We ran HSE06@PBE on a sheet of As2Se3 in C2/m (2 layers) and found that its valence band maximum below the vacuum level is 5.39 eV.

We ran HSE06@PBE on the (11-20) surface of PbSnSTe in R3m (6.6 Å film) and found that its valence band maximum below the vacuum level is 4.69 eV.

When a (0 1 0) slab of Lu2Sc3N5 (lutetium scandium nitride) in Immm, #71 (4.6 Å thick) is calculated with GGA-PBE, the valence band maximum below the vacuum level is 3.18 eV.

When the (11-20) surface of Al2AsSb in R3m (6.3 Å film) is calculated with HSE06@PBE, the valence band maximum below the vacuum level is 5.39 eV.

We ran HSE06@PBE on a (0 0 1) slab of Ba2SnO4 (barium tin oxide) in I4/mmm, #139 (20.2 Å thick) and found that its valence band maximum below the vacuum level is 4.97 eV.

When the (1 0 0) ordered Si0.5Ge0.5O2 surface in P21, #4 (4.4 Å thick) is calculated with TPSS, the valence band maximum below the vacuum level is 8.43 eV.

We ran r²SCAN on the (1 1 0) B1 KCl surface (8.8 Å thick) and found that its valence band maximum below the vacuum level is 6.09 eV. In experiments on KCl (Fm-3m), the ionisation energy is 8.6 eV (slow-electron absorption).

When a (001) film of SnO2 (about 8 Å thick, with Se for the outermost O) is calculated with SCAN, the valence band maximum below the vacuum level is 6.19 eV.

When the (10-10) surface of Ga6AsP2Sb3 in P31m (18.7 Å film) is calculated with DFT-LDA, the valence band maximum below the vacuum level is 4.59 eV.

When the (1 0 1) rutile-type SiO2 surface (11.3 Å thick) is calculated with rVV10, the valence band maximum below the vacuum level is 7.16 eV. As measured, SiO2 (amorphous) has an ionisation energy of 9.4 eV.

We ran PBE+D3(BJ) on a (11-20) slab of RbLiO (rubidium lithium oxide) in P63/mmc, #194 (5.1 Å thick) and found that its valence band maximum below the vacuum level is 2.61 eV.

We ran HSE03 on the (11-20) Pb1 S1 Se1 Sn1 surface in R3m, #160 (4.3 Å thick) and found that its valence band maximum below the vacuum level is 5.03 eV.

When the (10-10) Cd1 Hg3 S3 Se3 Zn2 surface in P31m, #157 (6.2 Å thick) is calculated with DFT-LDA, the valence band maximum below the vacuum level is 5.94 eV.

We ran GGA-PBE on a (10-10) slab of LiBaBi intermetallic in P-62m, #189 (21.8 Å thick) and found that its valence band maximum below the vacuum level is 2.62 eV.

We ran DFT-LDA on the (0 1 0) Al1 As2 In2 P1 surface in Cm, #8 (4.1 Å thick) and found that its valence band maximum below the vacuum level is 5.55 eV.

We ran PBE+D3 on a 2D form of S2 Se4 Sn3 (remark: doubtful) and found that its valence band maximum below the vacuum level is 6.20 eV.

We ran r2SCAN+rVV10 on a 2D form of Ge1 Sb2 Se2 Te2 in R3m, #160 (layer count 2) (remark: doubtful) and found that its valence band maximum below the vacuum level is 4.76 eV.

We ran HSE on the (1 0 0) Ga3 P1 Sb2 surface in I-4m2, #119 (6.3 Å thick) (remark: doubtful: the step to a band edge, which was taken from another method's bands, may not hold here) and found that its valence band maximum below the vacuum level is 4.98 eV.

When the (010) surface of In6P5As in Cm (18.8 Å film) is calculated with GGA-PBE, the valence band maximum below the vacuum level is 5.19 eV.

When the (010) surface of SrSiN2 in P21/c (3.6 Å film) is calculated with HSE06@PBE, the valence band maximum below the vacuum level is 4.04 eV.

We ran HSE on a 2D form of Bi1 Sb2 Sc1 Se3 Te3 in Pm, #6 (layer number N = 1) (remark: doubtful) and found that its valence band maximum below the vacuum level is 5.80 eV.

We ran GGA-PBE on the (11-20) surface of Sn2PbSeTe2 in P3m1 (6.6 Å film) and found that its valence band maximum below the vacuum level is 4.24 eV.

When the (0 0 1) Cs3 F2 H1 surface in Immm, #71 (19.2 Å thick) is calculated with PBEsol+D3(BJ), the valence band maximum below the vacuum level is 2.92 eV.

We ran HSE06@PBE on the (0 0 1) As1 Na3 S4 surface in P-421c, #114 (10.8 Å thick) and found that its valence band maximum below the vacuum level is 6.72 eV.

We ran HSE on a 2D form of Pt3 S1 Se5 in P31m, #157 (layer count 3) (remark: doubtful) and found that its valence band maximum below the vacuum level is 5.22 eV.

We ran PBE0@PBE on the (0001) beta-Si3N4 surface (4.4 Å thick) and found that its valence band maximum below the vacuum level is 7.14 eV.

When the (1 0 0) Bi1 I1 O2 Sr1 surface in Cmcm, #63 (8.8 Å thick) is calculated with HSEsol, the valence band maximum below the vacuum level is 6.29 eV.

We ran PBE0@PBE on the (110) surface of SnS2 in I-42d (10.8 Å film) and found that its valence band maximum below the vacuum level is 7.74 eV. In the lab, SnS2 (P-3m1) shows an ionisation energy of 6.44 eV (single crystal, 300 K, slight surface contamination, possible band bending, XPS).

When the (11-20) As2 Hg1 O6 surface in P-31m, #162 (9.9 Å thick) is calculated with GGA-PBE, the valence band maximum below the vacuum level is 7.10 eV.

When the (1 1 0) zinc-blende GaAs surface in F-43m, #216 (14.2 Å thick) is calculated with GGA-PBE, the valence band maximum below the vacuum level is 4.91 eV. As measured, it has an ionisation energy of 5.5 eV (zinc blende, single crystal, (110) face, cleaved in UHV).

When the (11-20) surface of AuAgI2 in R3m (9.1 Å film) is calculated with PBE0@PBE (remark: doubtful: the cells may differ in a second way, such as a distortion that only some of them made, so their differences needn't come from the stated change), the valence band maximum below the vacuum level is 6.69 eV.

We ran HSE06@PBE on a (10-10) slab of InGa5N6 (indium gallium nitride) in P31m, #157 (4.9 Å thick) and found that its valence band maximum below the vacuum level is 6.62 eV.